DFT results

Crystal & Symmetry & System & Method & Result & experimental value \\
\hline
barium zincate & P3$_1$21 & - & a fit to the RPA's screening (on r2SCAN's bands) & inverse screening length 1.34 Å⁻¹ & - \\
V$_6$MnGe & Pm$\bar{3}$ & - & r2SCAN meta-GGA & formation enthalpy -0.2 eV per atom & - \\
BaSiTeO$_6$ & P312 & - & r2SCAN meta-GGA & self-trapped hole level depth 2.80 eV; E$_{ST}$ (hole) 1.027 eV & - \\
Y$_5$Hf$_3$N$_8$ & R$\bar{3}$m & - & r2SCAN+rVV10 & modulus of elasticity in shear 158 GPa; E 381 GPa & - \\
ThCr2Si2-type SrPd$_2$Sb$_2$ & I4/mmm & (116) surface & r2SCAN+rVV10 & surface formation energy 0.8 J m-2 & - \\
YAM & P2$_1$/c & - & DD-r2SCANH with spin-orbit coupling & calculated VBM–CBM gap 7.5 eV & - \\
hexagonal TlZnF$_3$ & - & - & r2SCAN meta-GGA & modulus of elasticity in shear 26 GPa; E 70 GPa & - \\
Bi4GeTe7 & P-3m1 & - & HSE06 hybrid DFT & calculated lowest direct bandgap 1.01 eV; calculated band-gap energy (incl. SOC) 0.00 eV & band gap = 0.22 eV (0 K), band gap = 0.17 eV (layered, alternating Bi2Te3 quintuple and GeBi2Te4 septuple layers, PbBi4Te7 type, single crystal, 23 K, ARPES) \\
Y3AlS6 & Cmc21 & - & r2SCAN+rVV10 & calculated lowest direct bandgap 2.60 eV & - \\
erbium aluminate & Pnma & (100) surface & r2SCAN meta-GGA & surface formation energy 1.8 J m-2 & - \\
YFe$_2$GaC & Cmcm & - & DFT (PBEsol) & density 6.91 g cm⁻³; decomposition energy (negative if stable) 49 meV atom⁻¹; density of states at the Fermi energy 0.55 per eV per atom & - \\
Sr$_3$OTe$_2$ & Pnma & - & r2SCAN meta-GGA & calculated lowest direct bandgap 2.46 eV & - \\